First-principles data

monoclinic AgBiI4 (space group P2/m)
functional: HSE06+D3
calculated energy gap: 2.09 eV
experimental value: AgBiI4 (rudorffite, hexagonal setting, R-3m): band gap 1.72 eV (powder, UV-vis diffuse reflectance)

monoclinic Y4B3C13 (space group Pm)
functional: GGA-PBE
calculated energy gap: 0.00 eV